DFT results

PBE gives Zn<sub>6</sub>SSe<sub>3</sub>Te<sub>2</sub> (space group P3m1) (P = 4.5 GPa) a lattice parameter a of 4.029 angstrom, a unit-cell edge length c of 19.75 angstrom, a volumetric mass density of 5.482 g/cc, an average nearest-neighbor distance of 2.425 angstrom, a minimum first-shell distance around Te of 2.547 angstrom and a first-shell Te bond distance (max.) of 2.601 angstrom. HSE06 gives Mg2SnGeO6 (space group R3) a computed direct gap E<sub>g</sub>,dir of 4.011 eV. PBE gives Cu<sub>2</sub>TlInSe<sub>4</sub> (space group I-4) a volume per atom of 26.0 Å³ per atom. HSE06 gives a sheet of As (+3% uniaxial strain in its plane, at right angles to a shortest lattice vector) an EA of 3.59 eV. HSE06@PBE predicts that CdZn<sub>3</sub>SeTe<sub>3</sub> (space group P3m1) has a computed direct gap E<sub>g</sub>,dir of 1.002 eV. PBE+U gives Li<sub>3</sub>CrNi<sub>4</sub>O<sub>8</sub> (space group C2/m) a volume per atom of 9.0 Å³ per atom. PBEsol gives Sr<sub>2</sub>HfSnO<sub>6</sub> (space group P4/mmm) a volumetric mass density of 6.960 g/cc, an average nearest-neighbor distance of 2.201 angstrom, a lattice parameter a of 4.087 angstrom, a unit-cell edge length c of 8.118 angstrom and a mean Sn-site bond distance (CN = 4) of 2.033 angstrom. optB88-vdW gives Ir<sub>11</sub>Ni (space group P-6m2) (ε_[1-100] = +1.2%, uniaxial) a computed bandgap of 0.00 eV. PBE predicts that cubic spinel cadmium indate (using the ZnIn<sub>2</sub>O<sub>4</sub> cell parameters) has a Hill shear modulus of 34.67 GPa, an E<sub>Hill</sub> of 98.06 GPa, a C<sub>11</sub> of 213.8 GPa, a C<sub>12</sub> of 178.6 GPa and a C<sub>44</sub> of 54.46 GPa. PBE predicts that Pb<sub>2</sub>SeTe (space group R-3m) has a volume per atom of 32.6 Å³ per atom. GFN1-xTB (tight binding) gives a two-dimensional structure of niobium disulfide (isotropic in-plane strain of -1.5%) a computed bandgap of 0.00 eV. LAK predicts that NiTa<sub>2</sub> (space group Fm-3m) has a computed bandgap of 0.00 eV. In the lab, NiTa2 (C16, I4/mcm) shows a band gap of 0 eV (a metal, no gap). MEAM (force field) predicts that Bh CoPt (P = 8 GPa) has a volume per atom of 13.2 Å³ per atom. When CoPt (P4/mmm) at ambient pressure is measured, the volume is 13.34 Å³/atom (diffraction). PBEsol predicts that TlGaTi<sub>2</sub>S<sub>6</sub> (space group Pmm2) ((001)-plane biaxial strain: -1.6%) has an orientationally averaged effective hole mass (harmonic average) of 0.687 m_0. rev-vdW-DF2 predicts that WMoSeTe<sub>3</sub> (space group P3m1) ((0001)-plane biaxial strain: -3%) has a mean in-plane stress (negative in compression) of -5.626 GPa. PET-OMat-S (machine-learned potential) predicts that FePtNi<sub>6</sub> (space group P4/mmm) ((001)-plane biaxial strain: +4.5%) has a strain energy per atom of 28.49 meV/atom and a mean in-plane stress (negative in compression) of 7.756 GPa. vdW-DF-C09 gives HfTa2Nb4N7 (space group Cm) (+1% biaxial strain in the (001) plane) a density of states N(E) averaged over approximately E<sub>F</sub> ± 0.4 eV of 0.372 states/eV per atom. EAM (force field) predicts that Co3PdFe3 (space group R3) has a volume per atom of 11.9 Å³ per atom. PBE+U predicts that Mn<sub>6</sub>OF<sub>11</sub> (space group Amm2) has a net magnetic moment μ of 1.06 μB per atom. PBE gives Ag<sub>2</sub>TaNbO<sub>6</sub> (space group R-3) an electron band mass of 0.45 m_0. LDA gives CdSc<sub>2</sub>SnO<sub>6</sub> (space group P-6m2) an enthalpy of formation of -2.51 eV/atom. r2SCAN gives a sheet of InS (+1.2% uniaxial strain along a shortest lattice vector) a computed direct gap E<sub>g</sub>,dir of 2.385 eV. GFN1-xTB (tight binding) predicts that Ga<sub>2</sub>PAs (space group P3m1) has a volume per atom of 23.2 Å³ per atom. PBEsol gives GeSi<sub>3</sub> (space group P-6m2) ((11-20)-plane biaxial strain: +1.5%) a lattice parameter a of 3.909 angstrom, a unit-cell edge length c of 12.98 angstrom, a volumetric mass density of 3.068 g/cc, an average nearest-neighbor distance of 2.384 angstrom, a minimum first-shell distance around Si of 2.376 angstrom and a first-shell Si bond distance (max.) of 2.447 angstrom.